Computed values

crystal & space group & system & method & remark & result & experiment \\
\hline
V4CrRu3 & P4/mmm & - & WC & - & electronic density of states near the Fermi level (within about 0.2 eV) 1.064 states/eV per atom & - \\
NpSe & Pm-3m & - & DFT (LDA) & - & electronic density of states near the Fermi level (within about 0.2 eV) 2.805 states/eV per atom; average v$_F$ 1.415 10⁵ m/s; spin polarization ratio near the Fermi energy 83.41 %; max. atomic spin moment m$_s$ 3.930 μB & NpSe (Fm-3m): ordered moment = 1.3 μB (for Np) \\
CaAgGa6 & P4/mmm & at 5 GPa & DFT-PBEsol & - & electronic density of states near the Fermi level (within about 0.2 eV) 0.265 states/eV per atom & - \\
YRu3AlSn & P-6m2 & - & HSEsol & doubtful & electronic density of states near the Fermi level (within about 0.2 eV) 0.606 states/eV per atom & - \\
W & - & - & LAK & - & electronic density of states near the Fermi level (within about 0.2 eV) 0.349 states/eV per atom; average v$_F$ 8.695 10⁵ m/s & - \\
Hg$_3$Pt$_3$Sc$_2$Zr & Amm2 & - & DFT-PBEsol & - & electronic density of states near the Fermi level (within about 0.2 eV) 0.721 states/eV per atom & - \\
Cr$_3$Ta$_5$ & P4/mmm & with the lattice vectors of Ta$_5$Mo$_3$ & DFT-r2SCAN & - & electronic density of states near the Fermi level (within about 0.2 eV) 1.236 states/eV per atom & - \\
Y2Ru3Cu & R-3m & +3.6% biaxial strain in the (0001) plane & DFT-r2SCAN & - & electronic density of states near the Fermi level (within about 0.2 eV) 1.133 states/eV per atom; strain energy E$_s$ 38.10 meV atom⁻¹; average in-plane normal stress (+ tensile, − compressive) 9.056 GPa & - \\
Au6ZnGa & Cmmm & - & BLYP & - & electronic density of states near the Fermi level (within about 0.2 eV) 0.290 states/eV per atom & - \\
Au$_3$W & Pmmn & -0.75% uniaxial strain parallel to [010] & DFT-PBEsol & - & electronic density of states near the Fermi level (within about 0.2 eV) 1.087 states/eV per atom; strain energy E$_s$ 0.420 meV atom⁻¹; tension-positive uniaxial stress -1.122 GPa & - \\
SmFe₂C₂ & I4/mmm, #139 & +3% (100) biaxial strain & DFT-PBEsol & - & electronic density of states near the Fermi level (within about 0.2 eV) 2.013 states/eV per atom; spin polarization ratio near the Fermi energy 71.51 %; max. atomic spin moment m$_s$ 5.557 μB; strain energy E$_s$ 18.78 meV atom⁻¹; average in-plane normal stress (+ tensile, − compressive) 8.094 GPa & - \\
PbGeS$_3$ & P$\bar{3}$1m & - & DFT-HSE06 & doubtful & electronic density of states near the Fermi level (within about 0.2 eV) 0.392 states/eV per atom & - \\
CuCoRhNb & F$\bar{4}$3m & - & SCAN & - & electronic density of states near the Fermi level (within about 0.2 eV) 0.291 states/eV per atom; average v$_F$ 3.760 10⁵ m/s & - \\
RuW & Imma & - & DFT-PBEsol & - & electronic density of states near the Fermi level (within about 0.2 eV) 1.074 states/eV per atom; average v$_F$ 3.200 10⁵ m/s & - \\
La3Al2In4 & C2/m & - & DFT-PBEsol & - & electronic density of states near the Fermi level (within about 0.2 eV) 0.480 states/eV per atom & - \\
NiCoFe$_2$Ti & P4mm & with the lattice vectors of MnFe$_2$CoNi & DFT-PBEsol & - & electronic density of states near the Fermi level (within about 0.2 eV) 1.272 states/eV per atom; spin polarization ratio near the Fermi energy 16.00 %; max. atomic spin moment m$_s$ 2.220 μB & - \\